Calculated properties

PET-OMAD-S (machine-learned potential) predicts that AgSn$_{2}$ (Fm$\bar{3}$m, No. 225) (ε$_{biax}$ = -0.8% in the (111) plane) has a strain energy E$_{s}$ of -0.187 meV per atom and a mean in-plane stress σ$_{∥}$ (positive = tensile) of 0.070 GPa.
r²SCAN gives AuGa$_{6}$La (P4/mmm, No. 123) (pressure: 10 GPa) (remark: without LO-TO splitting) a highest Γ-point phonon frequency of 291 1/cm.
HISS predicts that Be2Si (Fm-3m) (remark: without LO-TO splitting) has a highest Γ-point phonon frequency of 452 1/cm.
r²SCAN predicts that BrClH$_{2}$Li$_{4}$O$_{2}$ (Pm, No. 6) (remark: doubtful) has a harmonic mean of the directional hole effective masses of 0.701 mₑ.
GGA-PBEsol gives AsAuSi (R3m, No. 160) (+1.5% strain applied along the [11$\bar{2}$0] axis) (remark: doubtful) an ε$_{s}$ of 14.0.
r²SCAN predicts that MnTiF$_{6}$ (manganese(II) hexafluorotitanate) (Fm$\bar{3}$m, No. 225) (remark: doubtful: two programs disagree under PBEsol) has a lowest ω$_{opt}$(Γ) (< 0 if imaginary) of -37.06 1/cm.
LDA gives TiCr2 (Fd-3m) a volume of 12.6 Å³ per atom. In experiments on TiCr2 (P63/mmc), the volume is 14.05 Å³/atom (diffraction).
PET-OMat-S+D3(BJ) (machine-learned potential) predicts that CTe$_{2}$ (carbon ditelluride) (Pa$\bar{3}$, No. 205) (pressure: 1.5 GPa) (remark: without LO-TO splitting) has a highest Γ-point phonon frequency of 1071 1/cm.
HSE06 predicts that CoGa$_{2}$Nb (P4/mmm, No. 123) has a volume of 14.2 Å³ per atom.
r²SCAN predicts that Au$_{2}$Nb$_{2}$W (I4/mmm, No. 139) has a phonon-induced electrical resistivity parallel to the basal plane at room temperature of 41.92 μΩ cm, a c-axis resistivity due to electron-phonon scattering at room temperature of 29.62 μΩ cm, a λ$_{ep}$ of 0.401 and an electronic MFP λ$_{e}$ (T = 300 K) of 5.518 nm.
HSE06 predicts that CuPd$_{2}$Pt (P4/mmm, No. 123) has a C$_{13}$ of 175.1 GPa, a C$_{33}$ of 235.6 GPa, a C$_{44}$ of 83.03 GPa, a Poisson's ratio ν$_{H}$ in the Hill approximation of 0.368, an isotropic aggregate V$_{P}$ of 4.355 km s⁻¹ and a polycrystalline transverse sound velocity of 1.990 km s⁻¹.
GGA-PBEsol predicts that Al$_{3}$Ca$_{2}$GaTe$_{8}$ (Pm, No. 6) has an enthalpy of formation of -0.74 eV/atom.
GGA-PBEsol predicts that Ga$_{3}$V (I4/mmm, No. 139) has an enthalpy of formation of -0.22 eV/atom.
LDA predicts that YSc2Al6 (P6/mmm) has a volume of 18.3 Å³ per atom.
r²SCAN gives Ba$_{3}$SSe$_{2}$ (C2/c, No. 15) a volume of 35.5 Å³ per atom.
SevenNet-0 (machine-learned potential) predicts that WRu2Ni (I4/mmm) (on the lattice of WCo2Ni) (remark: without LO-TO splitting) has a highest Γ-point phonon frequency of 277 1/cm.
HSE06 predicts that Br$_{5}$CdClRbY (P1, No. 1) has a volume of 37.9 Å³ per atom.
r²SCAN predicts that Ta2WAl3 (R-3m) has a volume of 16.0 Å³ per atom.
optPBE-vdW predicts that SeTeW (C2/m, No. 12) (ε$_{biax}$ = -1% in the (100) plane) has a volume of 24.9 Å³ per atom.
GGA-PBEsol gives AlAs$_{3}$Ga$_{3}$P (R3m, No. 160) a mass density of 4.630 g cm⁻³, a mean nearest-neighbor separation of 2.413 Å, a lattice parameter a of 3.966 Å, a unit-cell edge length c of 38.86 Å and a mean bond length between the Ga site and its 4 nearest neighbours of 2.425 Å.
optB88-vdW predicts that CuHfPdTi (P4mm, No. 99) has a density of states within about 0.2 eV of the Fermi energy of 0.540 states/eV per atom and an average Fermi velocity of 3.815 10⁵ m/s.
vdW-DF2 predicts that CSnZr$_{2}$ (R$\bar{3}$m, No. 166) (lattice parameters set to Ti$_{2}$CSn values) has a density of states within about 0.2 eV of the Fermi energy of 0.442 states/eV per atom and an average Fermi velocity of 4.898 10⁵ m/s.
TM gives In$_{4}$PdSb (C2/m, No. 12) a density of states within about 0.2 eV of the Fermi energy of 0.430 states/eV per atom.
r²SCAN gives Pb3S2Se (Cmc21) (on the lattice of Hg3S2Se) (remark: doubtful: differences from other cells or methods may come from unequal k-meshes, smearings or other settings; without LO-TO splitting) a highest Γ-point phonon frequency of 284 1/cm.
GGA-PBEsol predicts that Au$_{2}$Ga$_{3}$Y (P6/mmm, No. 191) (remark: without LO-TO splitting) has a highest Γ-point phonon frequency of 256 1/cm.
GGA-PBEsol predicts that N$_{3}$PZn$_{2}$ (Cmc2$_{1}$, No. 36) has a lowest ω$_{opt}$(Γ) (< 0 if imaginary) of 127.5 1/cm, a mean electronic dielectric constant ε$_{∞}$ of 5.462 and a long-wavelength refractive index n$_{∞}$ averaged over polarisation directions of 2.337.
WC predicts that AlPd$_{2}$Sr (Pmmn, No. 59) (remark: doubtful: it includes the strain energy of another functional's geometry) has an enthalpy of formation of -0.78 eV/atom.
r²SCAN+rVV10 predicts that Ag$_{2}$Cl$_{6}$Zr (R$\bar{3}$, No. 148) has an enthalpy of formation of -1.50 eV/atom.
HLE16 predicts that Ga$_{2}$In$_{2}$S$_{3}$Se (R3m, No. 160) (ε$_{biax}$ = +2% in the (0001) plane) has a calculated minimum direct band gap of 1.223 eV.
HSE12 gives AlNaSe$_{4}$Si (I$\bar{4}$, No. 82) (remark: without LO-TO splitting) a highest Γ-point phonon frequency of 434 1/cm.
DD-PBE0 predicts that beta-gallium(III) nitride (+3% strain applied along the [111] axis) has a calculated minimum direct band gap of 2.721 eV. Experimentally, unstrained GaN (zincblende, F-43m) has a band gap of 3.3 eV (0 K).
LAK predicts that Mo$_{3}$Nb (Immm, No. 71) has a volume of 16.9 Å³ per atom.